Simulation summary

## cubic GaFeCo₂ (space group Fm-3m, No. 225)
HSE06 results
density of states within about 0.4 eV of the Fermi level: 0.512 states/eV per atom
spin polarisation near the Fermi level: -50.36 %
largest spin moment on one atom: 3.170 μB

## orthorhombic ZrGe₂ (space group Fddd, No. 70)
r2SCAN results
volume: 18 Å³ per atom
measured: ZrGe2 (Cmcm): volume = 17.78 Å³/atom (diffraction)

## Co3Al (space group Fm-3m)
PBEsol results
formation energy: -0.2 eV per atom

## monoclinic NiCo₃ (space group C2/m, No. 12)
PBEsol results
net magnetic moment: 1.4 μB per atom

## Hf3Zr3Pt4Ni2 (space group P-1), 2 + 2 superlattice
LDA results
density of states within about 0.4 eV of the Fermi level: 0.731 states/eV per atom

## tetragonal SnCu₂Zr₂SiP₂ (space group P-4m2, No. 115)
PET-MAD-S 1.6 (machine-learned potential) results
elastic constant C44: 73.69 GPa
highest zone-centre vibration of the computed cell: 339.5 cm⁻¹
Poisson's ratio (Hill average): 0.252
longitudinal speed of sound in a polycrystal: 5.853 km/s
transverse speed of sound in a polycrystal: 3.371 km/s
elastic Debye temperature: 438.9 K

## HfTiPd2Ni2Al2 (space group Pmn21), 2 + 2 superlattice
MACE-MPA-0 (machine-learned potential) results
remark: doubtful: it relaxed to a cell whose proportions differ from the given one's by over 8%
shear modulus (Hill average): 33.08 GPa
Young's modulus (Hill average): 92.31 GPa
Poisson's ratio (Hill average): 0.395
longitudinal speed of sound in a polycrystal: 4.713 km/s
transverse speed of sound in a polycrystal: 1.961 km/s
elastic Debye temperature: 269.4 K

## tetragonal AlW₂Nb (space group P4/mmm, No. 123)
PBEsol results
theoretical band gap: 0.0 eV

## GaTeSiAs, free-standing 2D crystal, two monolayers in the same orientation, tellurium above tellurium
SevenNet-0+D3(BJ) (machine-learned potential) results
binding energy of the two layers: 0.314 J/m²

## monoclinic Sn₃In₃Ni₄ (space group P2/c, No. 13), 2/2 superlattice
HSE06 results
density of states within about 0.4 eV of the Fermi level: 0.293 states/eV per atom

## tetragonal B₂AsP (space group P-4m2, No. 115), 4/4 superlattice
mBJ results
onset of strong absorption (10 per μm): 4.029 eV
reflectance at 589 nm: 25.11 %
refractive index at 589 nm: 3.009
extinction coefficient at 589 nm: 0.001
refractive index at 193 nm: 4.022
extinction coefficient at 193 nm: 3.822

## orthorhombic AgCdZn₄NiFe (space group Pmmm, No. 47), 1/1 superlattice
SOGGA results
density of states within about 0.4 eV of the Fermi level: 0.520 states/eV per atom
spin polarisation near the Fermi level: -30.97 %
largest spin moment on one atom: 2.387 μB

## tetragonal YCaSeS (space group P4/mmm, No. 123), 1/1 superlattice
HSE06 results
theoretical band gap: 0.0 eV

## monoclinic TiZrHf₂N₂ (space group Pm, No. 6), 1/1 superlattice
SevenNet-l3i5 (machine-learned potential) results
shear modulus (Hill average): 58.51 GPa
Young's modulus (Hill average): 157.8 GPa
highest zone-centre vibration of the computed cell: 469.1 cm⁻¹
Poisson's ratio (Hill average): 0.348
longitudinal speed of sound in a polycrystal: 5.114 km/s
transverse speed of sound in a polycrystal: 2.469 km/s

## tetragonal FeMoTa₂ (space group P4/mmm, No. 123)
LDA results
elastic constant C13: 163.3 GPa
elastic constant C33: 446.0 GPa
elastic constant C44: 63.11 GPa
largest spin moment on one atom: 0.561 μB
magnetocrystalline anisotropy per volume (positive for an easy axis): 0.395 MJ/m³
orbital moment of the most magnetic element: 0.031 μB

## VRu2Zn (space group Fm-3m)
MS2 results
density of states within about 0.4 eV of the Fermi level: 0.788 states/eV per atom

## V2RuPt (space group Pmmm), 1 + 1 superlattice
r2SCAN results
density: 11.99 g/cm³
mean distance to the nearest neighbour: 2.643 Å
lattice constant a: 2.753 Å
lattice constant b: 3.637 Å
lattice constant c: 5.507 Å
mean distance from Pt to its 12 nearest neighbours: 2.717 Å

## hexagonal Ir₆MoMn (space group P-6m2, No. 187), 1/1 superlattice
PBEsol results
volume: 14 Å³ per atom

## monoclinic SnMg₂GeO₆ (space group C2/m, No. 12), 1/1 superlattice
r2SCAN results
median energy of the optical transitions: 10.59 eV

## L12 TiPt3 (space group Pm-3m)
PBEsol results
remark: doubtful: the average over energy may be far from the value at the Fermi level itself, and can even change the other way
density of states within about 0.4 eV of the Fermi level: 0.735 states/eV per atom

## hexagonal YbNaSe₂ (space group P6₃/mmc, No. 194)
HSE06 results
hole mass (harmonic mean over directions): 0.433 m_e

## orthorhombic Al₄PdNiMn₂ (space group Pmmm, No. 47), 1/1 superlattice
LAK results
density of states within about 0.4 eV of the Fermi level: 0.422 states/eV per atom
spin polarisation near the Fermi level: -15.00 %
largest spin moment on one atom: 3.510 μB

## cubic AlRe₄W (space group F-43m, No. 216)
r2SCAN+SOC results
volume: 16 Å³ per atom

## B1 PbS
LDA results
volume: 25 Å³ per atom
measured: volume = 25.91 Å³/atom (150 K, diffraction)